GGA-PBEsol gives Al2PAs (space group P-4m2) (+2% biaxial strain in the (001) plane) an elastic tensor component C13 of 55.91 GPa, an elastic tensor component C33 of 101.7 GPa, an elastic tensor component C44 of 55.53 GPa, an energy relative to the unstrained structure of 6.030 meV per atom, a ⟨σ∥⟩ (tension positive) of 2.200 GPa and a Poisson's ratio (Voigt–Reuss–Hill average) of 0.258.
revTPSS gives Si2As2O (space group Cmc21) a calculated band gap of 1.11 eV.
GGA-PBEsol predicts that rock-salt TlCl (space group Fm-3m) has a unit cell dimension a of 6.321 angstrom, a ρ of 6.308 g/cm3 and a mean nearest-neighbor separation of 3.160 angstrom. In experiments on it, the density is 6.37 g/cm³ (NaCl structure). In experiments on TlCl (Fm-3m), a = 6.3 Å (film).
GGA-PBEsol gives Mg3ZnS4 (space group P-43m) a κl,avg (300 K) of 14.84 W/m-K and a direction-averaged lattice contribution to the thermal conductivity at 300 K with every element isotopically pure of 15.48 W/m-K.
GGA-PBEsol predicts that L12 LaPd3 has a bulk resistivity at room temperature of 7.3 μΩ cm.
GGA-PBEsol gives A15 V3Sb (space group Pm-3n) (remark: without LO-TO splitting) a highest phonon wavenumber at q = 0 (without LO–TO splitting) of 279 cm^-1.
GGA-PBEsol gives B3 zinc(II) oxide (+1.5% biaxial strain in the (001) plane) a bulk modulus B of 143 GPa. As measured, unstrained ZnO (hexagonal, P63mc) has a bulk modulus of 143 GPa (293 K, polycrystal average from single-crystal data).
GGA-PBEsol gives ScAlN2 (space group P-4m2) (-1% biaxial strain in the (001) plane) an elastic tensor component C33 of 248.7 GPa, an elastic tensor component C44 of 64.80 GPa, an energy relative to the unstrained structure of 1.515 meV per atom, a ⟨σ∥⟩ (tension positive) of -1.918 GPa, a Poisson's ratio (Voigt–Reuss–Hill average) of 0.357 and a polycrystalline longitudinal elastic wave velocity vl of 8.537 km/s.
PBE+D3(BJ) predicts that InBNSb (space group R3m) has a formation enthalpy of 0.10 eV per atom.
GGA-PBE predicts that w-boron nitride (space group P63mc) (at 10 GPa) has an electron band mass of 0.41 m0.
GGA-PBEsol gives Hf3ZrN4 (space group Pm-3m) a N(E) within ~0.4 eV of EF of 0.302 states/eV per atom, an arithmetic mean of the Voigt and Reuss shear moduli of 170.8 GPa, an E_Hill of 427.6 GPa, a highest zone-center phonon frequency of the computed cell of 537.8 cm^-1, an energy relative to the composition-weighted average of ZrN and HfN in their Fm-3m forms of 2.141 meV per atom and a Poisson's ratio (Voigt–Reuss–Hill average) of 0.252.
PET-OMAD-S (machine-learned potential) gives half-Heusler NbFeBi (space group F-43m) an arithmetic mean of the Voigt and Reuss shear moduli of 58.40 GPa, an E_Hill of 155.8 GPa, an elastic tensor component C11 of 289.5 GPa, an elastic tensor component C12 of 90.24 GPa, an elastic tensor component C44 of 40.21 GPa and a Poisson's ratio (Voigt–Reuss–Hill average) of 0.334.